CsF2 (space group I4/mmm); HSE; calculated widest DOS gap near the Fermi level EF 3.682 eV; calculated energy of the lowest unoccupied state relative to the highest occupied state 3.682 eV
Cu₂SiS₃ (space group Cmc2₁, orthorhombic); TASK; calculated widest DOS gap near the Fermi level EF 1.902 eV; calculated energy of the lowest unoccupied state relative to the highest occupied state 1.902 eV [experimental value: Cu2SiS3 (Cc): band gap = 2.56 eV (powder)]
Sr₂LaInTe₄ (space group P2/m, monoclinic), V_In× center, 32-atom simulation cell; r2SCAN+D3(BJ)-ATM; calculated widest DOS gap near the Fermi level EF 0.459 eV; calculated energy of the lowest unoccupied state relative to the highest occupied state 0.000 eV
3R delafossite YCuO₂, Sc_Cu center, site fraction 1/7; GGA-PBEsol; calculated widest DOS gap near the Fermi level EF 1.471 eV; calculated energy of the lowest unoccupied state relative to the highest occupied state 0.554 eV [experimental value: undoped YCuO2 (phase not stated): optical gap = 3.5 eV]
Au2BrI, S substituting for I in a sheet, 1 in 9; HSE; calculated widest DOS gap near the Fermi level EF 2.127 eV; net spin magnetisation per cell 0.999 μ_B; maximum spin magnetic moment on a single atom 0.460 μ_B
Bi₃SbO₇ (space group P1̄, triclinic), As_Bi center (6-fold site), site fraction 1/12; HSE; calculated widest DOS gap near the Fermi level EF 3.699 eV; calculated energy of the lowest unoccupied state relative to the highest occupied state 3.699 eV [experimental value: undoped Bi3SbO7 (P-1): band gap = 2.71 eV (powder, UV-vis diffuse reflectance)]
AgAl₃As₂Se₂ (space group P4̄m2, tetragonal); HSEsol; calculated widest DOS gap near the Fermi level EF 1.979 eV; calculated energy of the lowest unoccupied state relative to the highest occupied state 1.979 eV
TlSe-type InGaTe₂ (space group I4/mcm, tetragonal); r2SCANh; calculated widest DOS gap near the Fermi level EF 0.434 eV; calculated energy of the lowest unoccupied state relative to the highest occupied state 0.434 eV